We ran MACE-MPA-0 (machine-learned potential) on InAlS₃ (space group R3̄c) and found that its G_VRH is 24.15 GPa, its E_VRH is 65.49 GPa, its elastic stiffness coefficient c11 is 126.3 GPa, its elastic stiffness coefficient c12 is 91.03 GPa, its elastic stiffness coefficient c13 is 39.69 GPa and its elastic stiffness coefficient c33 is 106.2 GPa.
When SnGe (space group P3m1) is calculated with PET-OMat-S (machine-learned potential), the G_VRH is 24.64 GPa, the E_VRH is 61.79 GPa, the elastic stiffness coefficient c11 is 74.40 GPa, the elastic stiffness coefficient c12 is 27.15 GPa, the elastic stiffness coefficient c13 is 20.68 GPa and the elastic stiffness coefficient c33 is 91.36 GPa.
We ran SevenNet-0 (machine-learned potential) on ZrNbO4 (space group P-4m2) and found that its G_VRH is 45.73 GPa, its E_VRH is 123.5 GPa, its elastic stiffness coefficient c11 is 261.2 GPa, its elastic stiffness coefficient c12 is 184.1 GPa, its elastic stiffness coefficient c13 is 60.00 GPa and its elastic stiffness coefficient c33 is 182.5 GPa.
When Ba₂TiNbO₆ (space group P4/mmm) is calculated with MACE-MPA-0 (machine-learned potential), the G_VRH is 87.56 GPa, the E_VRH is 221.7 GPa, the elastic stiffness coefficient c11 is 285.7 GPa, the elastic stiffness coefficient c12 is 96.84 GPa, the elastic stiffness coefficient c13 is 98.69 GPa and the elastic stiffness coefficient c33 is 263.1 GPa.
We ran PET-OMat-S (machine-learned potential) on PbNbCSn (space group P3m1) and found that its G_VRH is 26.32 GPa, its E_VRH is 68.71 GPa, its elastic stiffness coefficient c11 is 101.0 GPa, its elastic stiffness coefficient c12 is 59.20 GPa, its elastic stiffness coefficient c13 is 26.41 GPa and its elastic stiffness coefficient c33 is 105.6 GPa.
We ran LDA on wurtzite GaN (space group P63mc) and found that its G_VRH is 111.4 GPa, its E_VRH is 281.6 GPa, its elastic stiffness coefficient c11 is 360.3 GPa, its elastic stiffness coefficient c12 is 135.4 GPa and its elastic stiffness coefficient c13 is 98.75 GPa. When it is measured, the shear modulus is 123 GPa (isotropic average of measured elastic constants), the Young's modulus is 308 GPa (single crystal), the C11 is 390 GPa (single crystal, 300 K), the C12 is 145 GPa (wurtzite, single crystal, bulk) and the C13 is 106 GPa (wurtzite, single crystal, bulk).
When Sc₄InN₅ (space group R3̄m) is calculated with MACE-MPA-0 (machine-learned potential), the G_VRH is 127.4 GPa, the E_VRH is 310.3 GPa, the elastic stiffness coefficient c11 is 391.4 GPa, the elastic stiffness coefficient c12 is 104.0 GPa, the elastic stiffness coefficient c13 is 82.13 GPa and the elastic stiffness coefficient c33 is 337.4 GPa.
We ran MEAM (force field) on CoCu (space group Fd3̄m) and found that its G_VRH is 67.76 GPa, its E_VRH is 182.3 GPa, its maximum zone-centre vibrational frequency of the computational cell is 242.6 cm⁻¹, its total energy with respect to the R3̄m-ordered phase is 3.262 meV/atom, its Poisson's ratio ν_H in the Hill approximation is 0.345 and its isotropic aggregate V_P is 5.717 km/s.
When HfTa₈AlC₆ (space group P6̄m2) is calculated with MACE-MPA-0 (machine-learned potential), the G_VRH is 94.28 GPa, the E_VRH is 253.2 GPa, the elastic stiffness coefficient c11 is 447.7 GPa, the elastic stiffness coefficient c12 is 209.5 GPa, the elastic stiffness coefficient c13 is 172.9 GPa and the elastic stiffness coefficient c33 is 419.1 GPa.
When Hf₂VCo (space group P4/mmm) is calculated with MACE-MPA-0 (machine-learned potential), the G_VRH is 56.49 GPa, the E_VRH is 146.6 GPa, the elastic stiffness coefficient c11 is 199.4 GPa, the elastic stiffness coefficient c12 is 81.51 GPa, the elastic stiffness coefficient c13 is 75.91 GPa and the elastic stiffness coefficient c33 is 221.6 GPa.
We ran EAM (force field) on Cu (space group Fm-3m) and found that its G_VRH is 47.95 GPa, its E_VRH is 128.9 GPa, its elastic stiffness coefficient c11 is 170.0 GPa, its elastic stiffness coefficient c12 is 121.8 GPa and its elastic stiffness coefficient c44 is 75.79 GPa. Experiment gives Cu (Fm-3m) a shear modulus of 48.3 GPa (293 K, isotropic aggregate), a Young's modulus of 129.8 GPa (isotropic), a C11 of 168.4 GPa (fcc), a C12 of 122.5 GPa (fcc) and a C44 of 75 GPa (cubic, single crystal, 298 K).
We ran GFN1-xTB (tight binding) on Ga5P2As2Sb (space group R3m) and found that its G_VRH is 24.97 GPa, its E_VRH is 65.86 GPa, its Poisson's ratio ν_H in the Hill approximation is 0.319, its Vickers hardness predicted by an empirical model is 3.770 GPa, its isotropic aggregate V_P is 4.489 km/s and its transverse acoustic velocity v_T in polycrystalline form is 2.314 km/s.
We ran GGA-PBEsol on triiron tetraoxide (space group F4̄3m) and found that its G_VRH is 51.03 GPa, its E_VRH is 137.0 GPa, its maximum local spin moment is 3.412 Bohr magnetons, its Poisson's ratio ν_H in the Hill approximation is 0.343, its isotropic aggregate V_P is 6.321 km/s and its transverse acoustic velocity v_T in polycrystalline form is 3.091 km/s. In the lab, Fe3O4 (Fd-3m) shows a shear modulus of 55.5 GPa (ultrasonic interferometry in a multi-anvil press) and an ordered moment of 3.6 μB (single crystal, for Fe, 298 K, B (octahedral) site, possibly 1.2% Ti, room temperature uncertain). In the lab, Fe3O4 (cubic, Fd-3m) shows a Young's modulus of 230 GPa (polycrystal, 293 K, isotropic average from single-crystal data). In the lab, Fe3O4 (magnetite, Fd-3m) shows a Poisson's ratio of 0.26 (isotropic mean value for mineral) and a longitudinal speed of sound of 7.4 km/s (mean value for mineral). In the lab, Fe3O4 (magnetite, inverse spinel, Fd-3m) shows a transverse speed of sound of 3407 m/s, or 3.407 km/s (single crystal, isotropic average from single-crystal constants, GHz ultrasonic interferometry).
When NiCuSbAs (space group P3m1) is calculated with PET-OMat-S (machine-learned potential), the G_VRH is 28.78 GPa, the E_VRH is 78.72 GPa, the elastic stiffness coefficient c11 is 144.3 GPa, the elastic stiffness coefficient c12 is 82.53 GPa, the elastic stiffness coefficient c13 is 72.48 GPa and the elastic stiffness coefficient c33 is 149.7 GPa.
We ran rVV10 on W₄SeTe₇ (space group P3m1) and found that its G_VRH is 29.44 GPa, its E_VRH is 71.59 GPa, its elastic stiffness coefficient c11 is 127.5 GPa, its elastic stiffness coefficient c12 is 26.68 GPa and its elastic stiffness coefficient c13 is 14.17 GPa.
When In4O4SeTe (space group C2/m) is calculated with MACE-MPA-0 (machine-learned potential), the G_VRH is 25.76 GPa, the E_VRH is 69.04 GPa, the Poisson's ratio ν_H in the Hill approximation is 0.340, the isotropic aggregate V_P is 4.137 km/s, the transverse acoustic velocity v_T in polycrystalline form is 2.038 km/s and the Θ_D (elastic) is 252.9 K.